Calculated properties

Calculations on LaPtH3 (space group Cmcm) with r²SCAN+rVV10 yield a density of 9.49 g/cm³, a signed distance to the hull of all other phases (positive above) of 39 meV per atom, a cohesion energy of 4.14 eV per atom and a DOS at the Fermi level of 0.35 per eV per atom.
Calculations on fluorite-type YH2 with r2SCAN meta-GGA yield an electrical resistivity due to phonon scattering at room temperature in the direction of highest conductivity, calculated with r²SCAN of 15.97 μΩ·cm, a r2SCAN electrical resistivity anisotropy ratio (max/min) of 1, a Ziman resistivity ρe-ph at T = 77 K (r²SCAN) of 2.08 μΩ·cm, a temperature coefficient of resistivity (TCR) due to electron-phonon scattering at room temperature, calculated with r2SCAN of 0.41 % per K, a Drude momentum relaxation time at room temperature calculated with r²SCAN of 13.6 fs and a r2SCAN plasma frequency of 4.75 eV. In experiments on YH2 (Fm-3m), the plasma energy is 4.45 eV (film, ellipsometry).
With r2SCAN meta-GGA, we obtain for BaMg4SiSb2 (space group R-3m) an electron effective mass of 0.27 mₑ.
With r²SCAN+rVV10, we obtain for Ba2ScHO3 (space group I4mm) a net spin moment of 0.00 μB/atom.
Calculations on NaZnSiO3(OH) (space group P212121) with r2SCAN meta-GGA yield a net spin moment of 0.00 μB/atom.
Calculations on Y2Mg2Ru (space group I4/mmm) with r²SCAN+rVV10 yield a maximum directional plasma frequency ωp,max of 5.13 eV and a range of the plasma energy ħω_p over all directions (highest minus lowest) of 1.04 eV.
Calculations on KMnTe2 (space group I-4m2) with r²SCAN+rVV10 yield a net spin moment of 1.00 μB/atom.
With r2SCAN meta-GGA, we obtain for ordered Mg1.5Cd1.5O (space group P-3m1) a volume of 15.2 Å^3/atom.
With anisotropic Eliashberg theory in r²SCAN, we obtain for Nb3B4 (space group Immm) a Tc (anisotropic Eliashberg, r2SCAN) of 0.3 K.
Calculations on LiB3O5 (space group I-42d) with r²SCAN+rVV10 (remark: without LO-TO splitting) yield a highest-frequency Γ mode without LO–TO splitting of 1501 cm⁻¹.
With r2SCAN meta-GGA, we obtain for Y2PaCH4 (space group R3m) a volume of 12.9 Å^3/atom.
Calculations on NaLi2FeF6 (space group R3) with r²SCAN+U yield an enthalpy of formation of -2.94 eV per atom.
Calculations on BiCuHgS3 (space group Pc) with r²SCAN+rVV10 yield a calculated bandgap energy of 0.82 eV.
With r2SCAN meta-GGA, we obtain for TlCu4S3 (space group P4/mmm) a density of 6.58 g/cm³, a signed distance to the hull of all other phases (positive above) of 6 meV per atom, a cohesion energy of 3.62 eV per atom and a DOS at the Fermi level of 0.45 per eV per atom.
With r2SCAN meta-GGA, we obtain for AlAsO4 (space group P2/c) a calculated bandgap energy of 3.46 eV.
Calculations on B11 TiCu with r2SCAN meta-GGA yield a net spin moment of 0.00 μB/atom.
With r²SCAN, averaged at 300 K, we obtain for YAgSe2 (space group P-421m) a ⟨mh*⟩ of 0.59 mₑ.
With r2SCAN meta-GGA, we obtain for Sc2GeB2 (space group Cmmm) a density of 4.65 g/cm³, a signed distance to the hull of all other phases (positive above) of 197 meV per atom, a cohesion energy of 5.57 eV per atom and a DOS at the Fermi level of 0.44 per eV per atom.
With r²SCAN+rVV10, we obtain for CsSb2I7 (space group Fmm2) an enthalpy of formation of -0.61 eV per atom.
Calculations on Y4ScGaGe2 (space group Cmcm) with r2SCAN meta-GGA yield an enthalpy of formation of -0.80 eV per atom.
With r2SCAN meta-GGA, we obtain for LiZn2GaO4 (space group Pc) a highest hole effective mass in any crystal direction of 3.22 mₑ, a VB1–VB2 splitting at the VBM of 0.01 eV, a minimum energy separation to the next conduction band for states near the CBM of 3.78 eV and a minimum energy spacing between the highest and second-highest valence bands near the band edge of 0.00 eV.
Calculations on MgCoB (space group Pnma) with r2SCAN meta-GGA yield a volume of 11.3 Å^3/atom.
With r²SCAN+rVV10, we obtain for Pd4AuTl3Se2 (space group I4/mmm) an enthalpy of formation of -0.30 eV per atom.
Calculations on beta-VO(PO4) (space group Pnma) (temperature: 300) with Boltzmann equation in r²SCAN yield a Tr(κL)/3 at room temperature from DFT (r2SCAN) and the Boltzmann transport equation of 4.98 W/m-K, a r2SCAN phonon thermal conductivity κph in the direction of poorest heat conduction at room temperature of 3.36 W/m-K, a lattice thermal conductivity anisotropy κ_max/κ_min at room temperature (r2SCAN) of 2.4, a mode-averaged phonon linewidth normalized by frequency at room temperature with the r2SCAN meta-GGA of 1.8 % and a fraction of the phonon thermal conductivity carried by interband tunneling at room temperature (r2SCAN BTE) of 11 %.
With r2SCAN meta-GGA, we obtain for ScMnNi2 (space group Fm-3m) a density of 6.44 g/cm³, a signed distance to the hull of all other phases (positive above) of 37 meV per atom, a cohesion energy of 4.50 eV per atom and a DOS at the Fermi level of 0.82 per eV per atom.
With r²SCAN+rVV10, we obtain for ZrAl4C4 (space group P-3m1) a calculated bandgap energy of 0.00 eV.
With r²SCAN, from the optical spectrum, we obtain for MgZnGa (space group P63mc) a Drude plasma energy ħω_p of 7.81 eV.
With DFT (PBEsol), we obtain for BaRh2B2 (space group I4/mmm) a density of 7.14 g/cm³ and a DOS at the Fermi level of 0.24 per eV per atom.
Calculations on Li2O2 (space group P-62m) with r²SCAN, of the electrons alone, at long wavelengths yield an optical refractive index of 1.655 and an optical anisotropy Δn of 0.306.
With HSE06 hybrid DFT, we obtain for BaPb2O3 (space group R-3m) a calculated bandgap energy of 2.28 eV.
Calculations on KAlTe2 (space group I4/mcm) with G0W0 with spin-orbit coupling yield a calculated bandgap energy of 2.92 eV.
With a calculation of effective masses (r²SCAN on HSE06+D3's structure, without spin-orbit coupling), we obtain for HfSeS2 (space group P-1) a ⟨mh*⟩ of 1.00 mₑ, an electron DOS mass of 1.33 mₑ, an electron effective mass in the lightest direction of 0.08 mₑ, a m*e along the heaviest axis of 12.96 mₑ, a CB to CB+1 separation ΔE at the CBM k-point of 0.26 eV and a valence-band DOS effective mass of 1.99 mₑ.